formula  symmetry  case  functional  remark  electron affinity [eV]  measured
Bi<sub>2</sub>SeTe<sub>2</sub>  #160  freestanding sheet, 2 ML  LDA  doubtful  4.30  -
BiGeScTe<sub>4</sub>  -  Bi<sub>Sc</sub><sup>0</sup> defect in a sheet, 28 atoms per supercell  HSE03  doubtful  4.64  -
Mo<sub>2</sub>O<sub>8</sub>Zr  #164  freestanding sheet, 2 ML  PBE+D3(BJ)  -  5.64  -
AlAs<sub>2</sub>Ga<sub>2</sub>Sb(010) surface  #44  8.3-Å-thick slab  LAK  -  3.87  -
ordered MgS<sub>0.6</sub>Se<sub>0.4</sub>(11-20) surface  #160  6.2-Å-thick slab  PBE+D3(BJ)  -  2.93  -
cotunnite (Cl<sub>2</sub>Pb)  -  (100) face, 15.1-Å-thick slab  WC  -  2.67  -
ε-InSe  P-6m2  sheet, 1 layer  r²SCAN+rVV10  -  4.23  InSe (layered, R3m): electron affinity 4.45 eV (few layers)
STeW  #160  freestanding sheet, 2 ML  LDA  doubtful  5.84  -